Computed values

- MgSnO2 in P4mm, 2 GPa: HSE06@PBE computed electronic band gap 2.0 eV
- Mg3Zn5S8 in Pm, +2% biaxial strain in the (100) plane: LDA hole effective mass (harmonic mean over directions) 0.484 mₑ, energy difference ΔE with respect to the unstrained lattice 5.608 meV per atom, mean biaxial stress (tension positive) 2.348 GPa
- ZrVP in Pnma, -1% biaxial strain in the (100) plane: r2SCAN atomic volume 15 Å³/atom [experimental value: unstrained ZrVP (Pnma): volume 15.39 Å³/atom (diffraction)]
- Hf2ZrTiO8 in Pmm2: PET-OMat-S (machine-learned potential) atomic volume 11 Å³/atom